tetragonal Co8Pt (space group I4/mmm) was studied in PBEsol, where its density of states within about 0.2 eV of the Fermi level equals 1.080 states/eV per atom, its spin polarisation near the Fermi level equals -66.22 % and its largest spin moment on one atom equals 1.660 μB. Within PBEsol, monoclinic InAlGa6As7Sb (space group Cm) (-1% uniaxial strain along [001]) is found to have a volume of 24.1 Å³/atom. trigonal GaLaN2 (space group P3121) (-3.6% uniaxial strain along [0001]) was studied in HSE06 (remark: doubtful: two programs disagree under PBEsol), where its mean electron mass equals 1.04 m_e. orthorhombic MoNb2WAs4 (space group Pmm2) was studied in PET-OMAD-S (machine-learned potential), where its shear modulus (Hill average) equals 92.45 GPa, its Young's modulus (Hill average) equals 235.6 GPa, its Poisson's ratio (Hill average) equals 0.274, its longitudinal speed of sound in a polycrystal equals 5.543 km/s, its transverse speed of sound in a polycrystal equals 3.092 km/s and its elastic Debye temperature equals 403.2 K. cubic TiHfPb2O6 (space group Fm-3m) was studied in r2SCAN+rVV10, where its energy of formation equals -2.78 eV/atom. Within r2SCAN+SOC, BaSrIn2 (space group R3m) is found to have an energy of formation of -0.46 eV/atom. AlBN2 (space group P3m1) was studied in HSE06, where its calculated smallest direct gap equals 6.503 eV and its hole mass (harmonic mean over directions) equals 0.773 m_e. Within RPA@r2SCAN, tetragonal V3Zr (space group P4/nmm) (remark: doubtful: it includes the strain energy of another functional's geometry) is found to have an energy of formation of 0.08 eV/atom. Within r2SCAN+D3(BJ), orthorhombic AlGaS3 (space group Cmc21) is found to have an onset of strong absorption (10 per μm) of 4.079 eV, a reflectance at 589 nm of 19.78 %, a refractive index at 589 nm of 2.602, an extinction coefficient at 589 nm of 0.000, a refractive index at 193 nm of 2.965 and an extinction coefficient at 193 nm of 1.771. tetragonal Ni2Ta3 (space group I4/mmm) was studied in MACE-MPA-0 (machine-learned potential), where its lowest optical phonon at the zone centre (negative if imaginary) equals 85.76 cm⁻¹. Within PBEsol, tetragonal Ga2Rh4CrAl (space group P4/mmm) (at 6 GPa) is found to have a calculated band gap of 0.00 eV. tetragonal ZnPbSe2 (space group I-42d) was studied in r2SCAN, where its hole mass (harmonic mean over directions) equals 0.836 m_e. Within r2SCAN+D3(BJ), anti-CdCl2-type Cs2O (-1.5% biaxial strain in the (0001) plane) is found to have a volume of 32.5 Å³/atom. Measurements on unstrained Cs2O (R-3m) find a volume of 33.10 Å³/atom (diffraction). Within PBEsol, tetragonal Al3Ru2Mn (space group P4/mmm) is found to have a lowest optical phonon at the zone centre (negative if imaginary) of 121.9 cm⁻¹. Within HSE06, monoclinic Cd2MgTe3 (space group Cc) is found to have a calculated band gap of 2.09 eV. Within MS2, tetragonal NaKSe (space group P4/nmm) is found to have a mean electron mass of 0.28 m_e. Within HSE06+D3, monoclinic C16H24F4CuN2 (space group C2) is found to have a net moment of 0.02 μB/atom. Within LDA, tetragonal Al2Ga2Yb (space group I4/mmm) is found to have a density of states within about 0.2 eV of the Fermi level of 0.414 states/eV per atom. Within r2SCAN+D4, thiourea (CH4N2S) (space group Pnma) (at 1.5 GPa) is found to have a volume of 9.6 Å³/atom. Experimentally, CH4N2S (Pnma) at ambient pressure has a volume of 11.27 Å³/atom (diffraction). orthorhombic PtNiMo5Ti (space group Pmm2) was studied in r2SCAN+rVV10 (remark: doubtful: it includes the strain energy of another functional's geometry), where its energy of formation equals -0.12 eV/atom. hexagonal PtCo4Fe (space group P6/mmm) (+1.5% shear strain between [0001] and [11-20]) was studied in PBEsol, where its density of states within about 0.2 eV of the Fermi level equals 0.800 states/eV per atom, its spin polarisation near the Fermi level equals -65.87 %, its largest spin moment on one atom equals 2.677 μB, its energy relative to the unstrained cell equals 0.432 meV/atom and its shear stress equals 0.807 GPa. orthorhombic CrHf5 (space group Cmmm) (on the lattice of Ti5Cr) was studied in r2SCAN, where its mean distance to the nearest neighbour equals 2.630 Å and its mean distance from the Hf site to its first shell of neighbours equals 2.925 Å. Within PET-OMat-S (machine-learned potential), tetragonal Ni4Pd4Fe (space group I4/mmm) is found to have a volume of 13.1 Å³/atom. tetragonal K2SiBr6 (space group I4/m) was studied in PET-OMat-S+D3(BJ) (machine-learned potential), where its bulk modulus equals 16 GPa.